DFT results

MEAM (force field) gives bcc vanadium (biaxial ε_∥ = +0.75%, (110) plane) a cell volume per atom of 14.0 Å³/atom. As measured, unstrained V (Im-3m) has a volume of 13.85 Å³/atom (300 K, diffraction).
DFT (PBEsol) predicts that bcc potassium (external pressure of 1 GPa) has a cell volume per atom of 58.8 Å³/atom. Measurements on K (Im-3m) at ambient pressure find a volume of 72.23 Å³/atom (78 K, diffraction).
r2SCAN meta-GGA predicts that zirconium diphosphide (ZrP2) (#191) has a cell volume per atom of 16.4 Å³/atom. Experimentally, ZrP2 (Pnma) has a volume of 16.69 Å³/atom (diffraction).
EAM (force field) predicts that Al3CuCo (#156) has a cell volume per atom of 15.7 Å³/atom.